AuAg, (11-20) film, about 9 Å thick ({110} on the underlying cubic axes), with Zn for the outermost Ag by DFT-PBE => E_vac − E_F 4.00 eV
tetragonal ordered Ta0.5Nb0.5Te4 (space group No. 89), (100) facet, 19.4 Å thick by DFT-PBEsol => E_vac − E_F 4.77 eV
cubic iron (Fe) (space group No. 225), (111) facet, 3.9 Å thick by DFT (LDA) (remark: doubtful) => E_vac − E_F 5.06 eV; vs experiment: Fe (Im-3m): work function = 4.81 eV ((111) face)
Ta2S5 (space group Pmmn), (010) surface, 7.3 Å film by PW91 (remark: doubtful) => E_vac − E_F 5.28 eV
orthorhombic Ru3Pt (space group No. 44), (100) facet, 5.4 Å thick by DFT-PBEsol => E_vac − E_F 4.84 eV
cubic RhAl3 (space group No. 221), (111) facet, 17.7 Å thick by rSCAN => E_vac − E_F 4.40 eV
aluminum (Al), (111) surface slab, ca. 9 Å thick, outermost aluminum exchanged for indium by DFT (r2SCAN) => E_vac − E_F 3.76 eV
tantalum diselenide (TaSe2), nanosheet by DFT-PBEsol => E_vac − E_F 4.72 eV
orthorhombic PtNiGe2 (space group No. 31), (100) facet, 5.4 Å thick by DFT-PBEsol => E_vac − E_F 4.66 eV
trigonal ordered Sn1.5Ge0.5C (space group No. 156), (11-20) facet, 5.7 Å thick by DFT-PBE => E_vac − E_F 4.29 eV
rhombohedral ordered Ge0.5Sn0.5C (space group No. 160), (11-20) facet, 5.1 Å thick by DFT-PBEsol => E_vac − E_F 4.39 eV
tetragonal W2Mo (space group No. 139), (001) facet, 14.2 Å thick by DFT-PBEsol => E_vac − E_F 4.20 eV
beta-tin-type indium(III) antimonide, (100) facet, 14.5 Å thick by DFT-PBEsol => E_vac − E_F 4.35 eV; vs experiment: InSb (F-43m): work function = 4.62 eV
IrCoNiCu (space group Pmm2), (110) surface, 4.2 Å film by DFT-PBE => E_vac − E_F 5.07 eV
orthorhombic ordered PdGe0.5Si0.5 (space group No. 31), (010) facet, 11.6 Å thick by DFT-PBEsol => E_vac − E_F 4.73 eV
rhombohedral ReSTe (space group No. 160), nanosheet, 1 ML by rev-vdW-DF2 (remark: doubtful) => E_vac − E_F 4.65 eV
monoclinic TiSnS2Se2 (space group No. 12), nanosheet, 2-layer slab by PBE+D3(BJ) => E_vac − E_F 5.87 eV
cubic LiCdPtSn (space group No. 216), (110) facet, 6.9 Å thick by WC => E_vac − E_F 4.17 eV
trigonal Ge3C (space group No. 156), (11-20) facet, 9.1 Å thick by DFT-PBE => E_vac − E_F 4.32 eV
cubic NiAsSe (space group No. 198), (001) facet, 5.9 Å thick by DFT (r2SCAN) => E_vac − E_F 4.96 eV
C54 TiGe2 (space group Fddd), (010) surface, 8.5 Å film by optB88-vdW => E_vac − E_F 4.63 eV
hexagonal ScCd3 (space group No. 194), (0001) facet, 9.6 Å thick by DFT (r2SCAN) => E_vac − E_F 3.97 eV
δ′-niobium mononitride (space group No. 194), (10-10) facet, 7.7 Å thick by DFT-PBE => E_vac − E_F 3.06 eV; vs experiment: NbN (phase not stated): work function = 3.92 eV
fcc zirconium, (111) facet, 10.3 Å thick by DFT-PBEsol => E_vac − E_F 4.36 eV; vs experiment: Zr (phase not stated): work function = 4.12 eV (thermal work function, thermionic)
body-centered cubic tungsten, (110) facet, 13.4 Å thick by RPBE => E_vac − E_F 4.70 eV; vs experiment: work function = 5.25 eV ((110) face, clean surface)
ZrTe2, sheet by DFT-PBE => E_vac − E_F 4.84 eV
ZrTiNbN3 (space group Imm2), (010) surface, 8.9 Å film by DFT-PBE => E_vac − E_F 2.65 eV
cadmium(II) iodide (CdI2), Al atom occupying a Cd lattice site (Al_Cd) in a sheet, +2.25% in-plane biaxial strain, 8.33% Al doping by DFT-PBE => E_vac − E_F 3.90 eV
orthorhombic ordered Hf0.5Ti0.5Si2 (space group No. 22), (110) facet, 8.4 Å thick by DFT-PBE => E_vac − E_F 4.07 eV
löllingite (iron diarsenide), (010) facet, 14.7 Å thick by DFT-PBE => E_vac − E_F 4.79 eV
monoclinic HfPtSe2Te2 (space group No. 6), nanosheet, 1 ML by PBE+D3(BJ) (remark: doubtful) => E_vac − E_F 4.95 eV
orthorhombic TaNbCS (space group No. 44), (010) facet, 9.5 Å thick by DFT-PBEsol => E_vac − E_F 4.63 eV